Pb2OS [P-4m2]; rVV10; computed electronic band gap: 0.18 eV
CrHg6 [Fm-3m]; BLYP; computed electronic band gap: 0.00 eV
GaSe [P-6m2]; HSE; computed electronic band gap: 1.68 eV [experimental value: band gap = 2.01 eV (hexagonal layered, 300 K, photoluminescence)]
ordered PbZr0.5Ti0.5O3 [R3m], -3% strain along [0001], no Poisson relaxation; GGA-PBE; computed electronic band gap: 2.58 eV
MoGeSi [I4mm], (001)-plane biaxial strain: +1.5%; DFT-LDA; computed electronic band gap: 0.00 eV
InGa2P3 [Imm2]; HSE06@PBE; computed electronic band gap: 2.10 eV
ordered Ba0.5Ca0.5Hf0.5Ti0.5O3 [I-4], external pressure of 2.5 GPa; optB88-vdW; computed electronic band gap: 2.95 eV
BaSnTi2O6 [Amm2]; GW (G₀W₀@PBE); computed electronic band gap: 3.34 eV
Cd3ZnSe4 [Cm], +2% biaxial strain in the (010) plane, other dimensions held; GGA-PBE; computed electronic band gap: 0.57 eV
Mg2ScNbO6 [P4/mmm]; PBE0; computed electronic band gap: 3.09 eV
IrAgCd4Ga2 [R3m]; WC; computed electronic band gap: 0.00 eV
ordered In0.6Ga0.4As0.4Sb0.6 [Cm]; GGA-PBEsol; computed electronic band gap: 0.00 eV